| crystal | symmetry | system | method | remark | net spin moment [μB/atom] | observed |
|---|---|---|---|---|---|---|
| Co$_{3}$Rb$_{2}$O$_{4}$ | C2/c, No. 15 | - | PBE+U | - | 0.0 | - |
| Cr$_{4}$BiLiO$_{8}$ | I$\bar{4}$m2, No. 119 | - | PW91 | - | 0.0 | - |
| Mn$_{3}$InAuO$_{8}$ | Cm, No. 8 | - | vdW-DF-cx | - | 0.7 | - |
| Fe$_{7}$Ge$_{4}$ | P$\bar{6}$m2, No. 187 | -0.5% biaxial strain in the (11-20) plane | DFT-PBE | - | 1.2 | - |
| RuPdSi | P$\bar{6}$2m, No. 189 | +1% biaxial strain in the (0001) plane | DFT-PBE | - | 0.0 | - |
| Sn$_{3}$MoS$_{8}$ | R$\bar{3}$m, No. 166 | - | DFT-r2SCAN | not the ground state | 0.2 | - |
| V$_{2}$Sn$_{2}$Te$_{5}$ | P$\bar{3}$m1, No. 164 | on the lattice of Ge2V2Te5 | DFT (LDA) | - | 0.5 | - |
| CrCuKN$_{2}$ | P$\bar{4}$m2, No. 115 | on the lattice of KCuWN2 | LAK | - | 0.4 | - |
| Fe2HfO4 | Fd-3m | - | DFT-PBEsol | - | 1.1 | - |
| NiPdPt$_{2}$Co$_{2}$ | C2/m, No. 12 | -1% biaxial strain in the (001) plane | DFT-PBE | - | 0.9 | - |
| Cu$_{2}$NiPt | R3m, No. 160 | +1% biaxial strain in the (10-10) plane | DFT-PBEsol | - | 0.1 | - |
| Sr2CrOF6 | Cc | - | PBE+U | - | 0.2 | - |
| chromium ditelluride | - | 2D sheet, -1.6% uniaxial strain along a shortest lattice vector | DFT-PBEsol | - | 0.8 | - |
| NiNaCsO$_{2}$ | C2/m, No. 12 | - | DFT-r2SCAN | - | 0.0 | - |
| ReWSe$_{4}$ | P$\bar{6}$m2, No. 187 | at 1 GPa | PBE+D3(BJ) | - | 0.0 | - |
| Gd2SeP | R-3m | - | DFT-r2SCAN | - | 0.0 | - |
| Ni$_{8}$CoFe$_{2}$Mn | P4/mmm, No. 123 | -4.5% uniaxial strain along [001] | DFT (LDA) | - | 1.2 | - |
| KCrF3 | Pm-3m | at 4 GPa | DFT-PBEsol | - | 0.8 | - |
| MoSi$_{3}$O$_{8}$ | P$\bar{4}$m2, No. 115 | at 12 GPa | rSCAN | - | 0.0 | - |
| RuPBr | P$\bar{6}$m2, No. 187 | - | DFT-r2SCAN | - | 0.6 | - |
| Ag2MnSnS4 | I-42m | - | DFT-PBE | - | 0.6 | - |
| Ti$_{2}$Mn$_{2}$FeO$_{8}$ | Cmce, No. 64 | - | DFT-r2SCAN | - | 0.3 | - |
| Co4FeSbO8 | C2/m | - | DFT-r2SCAN | - | 0.4 | - |
| PbMnCa | P4/nmm, No. 129 | - | WC | not the ground state | 1.3 | - |
| Mn3Ni2VO8 | C2/m | - | DFT-r2SCAN | - | 0.0 | - |
| CdMnS2 | P3m1 | on the lattice of CdZnS2 | PBE+U | - | 1.2 | - |
| NiPd3 | Pm-3m | - | DFT-PBEsol | doubtful | 0.3 | - |
| Co$_{22}$B$_{6}$Sb | Fm$\bar{3}$m, No. 225 | - | DFT-PBE | - | 0.9 | - |
| VHfSSe$_{3}$ | P3m1, No. 156 | +0.5% uniaxial strain along [1-100] | PBE+D3(BJ) | - | 0.2 | - |
| Fe3Sn | Fm-3m | - | DFT-PBEsol | - | 1.6 | Fe3Sn (P63/mmc): net moment 1.7 μB/atom (at 2 K, by SQUID magnetometry, on a single crystal) |
| cubic perovskite potassium manganese fluoride | - | - | DFT-PBE | not the ground state | 1.0 | - |
| CaCo2Si2O8 | P1 | - | DFT-r2SCAN | - | 0.6 | - |